| Formula | Symmetry | System | Theory | Volume per atom [Å3/atom] | observed |
|---|---|---|---|---|---|
| ordered In0.5Al0.5P | P3m1 | +0.5% biaxial strain in the (0001) plane | CHGNet 0.3.0+D3(BJ) (machine-learned potential) | 22.4 | - |
| Sn3Si2C | I-4m2 | - | LDA | 22.4 | - |
| chalcopyrite CuInSe2 | I-42d | - | PET-OMat-S+D3(BJ) (machine-learned potential) | 24.3 | volume 24.26 Å³/atom (diffraction) |
| ordered Si0.5Ge0.5 | P63/mmc | - | r2SCAN | 17.9 | - |